Simulation summary

With WC, we obtain for rutile O2Sn (P42/mnm) an atomic volume of 12.6 Å³/atom. In the lab, it shows a volume of 11.97 Å³/atom (diffraction). Calculations on GaAl2N3 (P-3m1) with DFT-LDA yield an atomic volume of 8.5 Å³/atom.